We ran GGA-PBEsol on a neutral native H interstitial (H_i) in tetragonal B2 Ca1 H8 (P42/m) (44-atom cell) and found that its computed maximum gap around the Fermi energy is 2.902 eV and its computed HOMO-LUMO energy gap ΔEHL is 0.000 eV.
We ran GGA-PBEsol on monoclinic ordered CdIn0.5Al1.5O4 (Cm) and found that its computed maximum gap around the Fermi energy is 1.237 eV and its computed HOMO-LUMO energy gap ΔEHL is 1.237 eV.
We ran HSE on monoclinic ordered Cd0.5Hg0.25Zn0.25Te (Pm) and found that its computed maximum gap around the Fermi energy is 1.142 eV and its computed HOMO-LUMO energy gap ΔEHL is 1.142 eV.
When Co substituting for Zn in ilmenite-type ZnSnO3 (R-3) (1 in 8) is calculated with TM (remark: doubtful), the computed maximum gap around the Fermi energy is 0.475 eV. In experiments on undoped ZnSnO3 (R-3), the optical gap is 3.7 eV (at an unstated temperature, by optical absorption).
We ran HISS on Se on the S site (SeS) (site 2 of 3) in a sheet of ordered WS1.5Te0.5 (8.33% Se) and found that its computed maximum gap around the Fermi energy is 2.210 eV and its computed HOMO-LUMO energy gap ΔEHL is 2.210 eV.
When monoclinic yttrium vanadium oxide Y2VO5 (C2/c) is calculated with revM06 (remark: doubtful), the computed maximum gap around the Fermi energy is 5.404 eV.
When a neutral vacancy on the Li sublattice (VLi) in tetragonal cesium lithium magnesium sulfide CsLiMgS2 (I-4m2) (25-atom cell) is calculated with DSH, the computed maximum gap around the Fermi energy is 4.157 eV, the computed HOMO-LUMO energy gap ΔEHL is 1.024 eV, the net magnetic moment of the simulation cell (spin only) is 1 μB and the maximum spin magnetic moment on a single atom is 0.192 μB.
When Cl on the S site (ClS) (5-fold site) in orthorhombic barium lanthanum silver sulfide BaLaAgS3 (Cmcm) (1 in 18) is calculated with GGA-PBEsol, the computed maximum gap around the Fermi energy is 1.651 eV and the computed HOMO-LUMO energy gap ΔEHL is 0.000 eV.